{"compound": "zinc-blende AlP", "space_group": "F-43m", "system": "+2.4% biaxial strain in the (110) plane", "method": "hybrid DFT (HSE06)", "calculated direct gap E_g,dir [eV]": 3.437, "observed": "unstrained AlP (F-43m): smallest direct gap = 3.62 eV"}
{"compound": "orthorhombic Cd3SeTe2", "space_group": "Imm2", "system": "strained +2.4% in shear between [010] and [100]", "method": "DFT (PBEsol)", "calculated direct gap E_g,dir [eV]": 0.479}
{"compound": "LaOBiS2", "space_group": "P4/nmm", "system": "-0.75% uniaxial strain along [110]", "method": "r²SCAN+rVV10", "calculated direct gap E_g,dir [eV]": 1.081, "observed": "unstrained LaOBiS2 (layered BiS2-type, P4/nmm): band gap = 1.1 eV (ceramic, 300 K, ultraviolet photoemission)"}
{"compound": "CaPdF6", "space_group": "R-3", "method": "HSE06@PBE", "calculated direct gap E_g,dir [eV]": 4.511}
{"compound": "rhombohedral MgZn3O4", "space_group": "R3m", "system": "uniaxial strain ε = +3% along [1-100]", "method": "DFT (PBEsol)", "calculated direct gap E_g,dir [eV]": 0.925, "observed": "MgZn3O4 (alloy, P63mc): band gap = 3.83 eV (film, optical absorption)"}
{"compound": "ZnCl2", "space_group": "I-42d", "method": "HSE06@PBE", "calculated direct gap E_g,dir [eV]": 5.567}
{"compound": "GeSi3O8", "space_group": "R3m", "method": "HSE06@PBE", "calculated direct gap E_g,dir [eV]": 6.757}
{"compound": "orthorhombic Cs2S3", "space_group": "Cmc2_1", "method": "rSCAN", "calculated direct gap E_g,dir [eV]": 1.612}